First-principles data

Compound, Space group, System, experiment, Method, Remark, Result
CdBr2, P63mc, "sheet, 2 layers", -, mTASK, -, E_vac − E_CBM 2.59 eV
ScInAlN3, P2/m, "neutral In vacancy (site 2 of 2), 48-atom cell, from the pure elements", -, MACE-MPA-0 (machine-learned potential), -, energy of formation 1.68 eV
PdCo₂La₆, #162, "(11-20) face, slab thickness = 13.9 Å", -, r2SCAN meta-GGA, -, mean NN distance 2.650 Å; film thickness measured between the outermost atomic centers 12.42 Å; shortest interatomic distance 2.270 Å
LiAlH4, I41/a, "(001) surface, 13.0 Å film", -, PBEsol+D3(BJ), -, calculated minimum direct energy gap 4.040 eV
BaSb₂B₂O₇, #155, "Hf_{Sb} defect, substituted fraction x = 1/8", -, HSE06 hybrid DFT, -, calculated highest occupied to lowest unoccupied eigenvalue gap 0.000 eV
L10 CoNi, P4/mmm, "(110) surface, 5.1 Å film", -, r²SCAN+SOC, doubtful: it includes the strain energy of another functional's geometry, specific surface energy 2.48 J/m²
BaPt2Sb2, C2/m, -, -, MACE-MPA-0 (machine-learned potential), -, lowest zone-center optical phonon frequency (negative if imaginary) -42.57 1/cm
MoZnO₄, #13, "Ge_{O} defect (2-fold site), Ge doping level: 12.5%", -, HSE06 hybrid DFT, doubtful: two programs disagree under PBEsol, largest local magnetic moment (spin contribution) 1.095 Bohr magnetons
SrO₂, #71, -, SrO2 (I4/mmm): volume 13.76 Å³/atom (diffraction), SevenNet-l3i5 (machine-learned potential), -, mean atomic volume 15.5 Å³/atom
Hf4Pt2NiPdGe4, Cm, -, -, r2SCAN meta-GGA, -, calculated bandgap energy 0.88 eV
ordered Ta₀.₂₅Nb₀.₇₅Se₂, #160, -, -, r²SCAN+D3(BJ), -, theoretical density 6.845 g/cm³; mean NN distance 2.580 Å; lattice parameter a 6.923 Å; c-axis length 19.14 Å; Ta–neighbour distance averaged over the 6 closest atoms 2.585 Å; Nb–neighbour distance averaged over the 6 closest atoms 2.601 Å
PdBaSb₂, #11, "Bᵢ⁰ defect, supercell of 32 atoms", -, r2SCAN meta-GGA, -, electronic density of states near the Fermi level (within about 0.4 eV) 0.376 states/eV per atom
Mo₄W₄Nb₃, -, "(100)-cut slab, about 14 Å thick, orientation given in the ordered crystal's axes, with aluminum in place of the outermost tungsten", -, PBEsol+DMFT, -, largest lasting magnetic moment of any d shell in the paramagnetic regime 0.082 Bohr magnetons; instantaneous d-shell moment (maximum over sites) 1.774 Bohr magnetons; mass enhancement m*/m 1.068
Cu₄Sr₂AsSb₃, #115, "V_{Sr}⁰ defect, supercell of 30 atoms", -, vdW-DF-cx, -, electronic density of states near the Fermi level (within about 0.4 eV) 0.346 states/eV per atom
SnGa₂Co₂, #164, "(0001) face, slab thickness = 14.6 Å", -, DFT-LDA, -, work function φ 4.91 eV
Zr₅HfO₆, #189, -, -, DFT (PBEsol), -, θD from elastic constants 565.1 K
Zr₂O, #164, -, -, rMS-RPBEl, -, electronic density of states near the Fermi level (within about 0.4 eV) 0.337 states/eV per atom
CuPt₃, #166, "(11-20) face, slab thickness = 5.4 Å", -, optPBE-vdW, -, electronic density of states near the Fermi level (within about 0.2 eV) 1.644 states/eV per atom
Pt₆VTi, #123, "Cu_{Pt} defect (next to 8 Pt and 4 V), substituted fraction x = 1/24", -, r2SCAN meta-GGA, -, energy of substitution 0.58 eV
Co2PtCu2, Immm, "(110) surface, 4.2 Å film", -, DFT (PBEsol), -, work function φ 5.17 eV
CaWO4, I41/a, -, "bulk modulus 74 GPa (scheelite, powder, ADXRD in diamond-anvil cell)", DFT (PBEsol), -, bulk elastic modulus 81 GPa
WCr, Pm-3m, "(110) surface, 4.2 Å film", -, HSE12, -, work function φ 4.85 eV
InAlCl6, -, "Se substituting for Cl in a sheet, 1 in 24", -, r²SCAN+D3(BJ)-ATM, -, net spin magnetization integrated over the cell 1 Bohr magnetons; largest local magnetic moment (spin contribution) 0.639 Bohr magnetons
Sn₄NbS₈Se₂, #164, "Pb_{Sn} defect (next to 3 S and 3 Se), substituted fraction x = 1/16", -, SG4, doubtful: it includes the strain energy of another functional's geometry, energy of substitution 1.44 eV
LaRbS₂, #166, "(11-20) face, slab thickness = 6.4 Å", -, SCAN+rVV10, doubtful: it includes the strain energy of another functional's geometry, specific surface energy 0.80 J/m²
V4Co3Ru, Im-3m, -, -, PET-OMat-S (machine-learned potential), -, ΔE_mix vs. Pm-3m VRu and Pm-3m VCo 12.80 meV per atom
Mo₂VC₂, #166, "(11-20) face, slab thickness = 10.3 Å", -, r²SCAN+SOC, doubtful: it includes the strain energy of another functional's geometry, specific surface energy 3.02 J/m²
Pd₁₂TiLa₃, #123, -, -, GAM, -, electronic density of states near the Fermi level (within about 0.4 eV) 0.308 states/eV per atom
Heusler ZrNi2In, Fm-3m, "(110) surface, 6.6 Å film", -, MS-PBEl, -, electronic density of states near the Fermi level (within about 0.2 eV) 0.576 states/eV per atom
Nb4NiGa, P4/mcc, "neutral Ga vacancy, 24-atom cell", -, r2SCAN meta-GGA, -, electronic density of states near the Fermi level (within about 0.4 eV) 0.969 states/eV per atom
Zn₉CuRu₂, #123, "Cu_{Zn}⁰ defect (site 3 of 4), supercell of 48 atoms", -, r2SCAN meta-GGA, -, electronic density of states near the Fermi level (within about 0.4 eV) 0.386 states/eV per atom
CuBiSrS₂Se, #63, -, -, AM05, doubtful: it includes the strain energy of another functional's geometry, E_form -0.85 eV/atom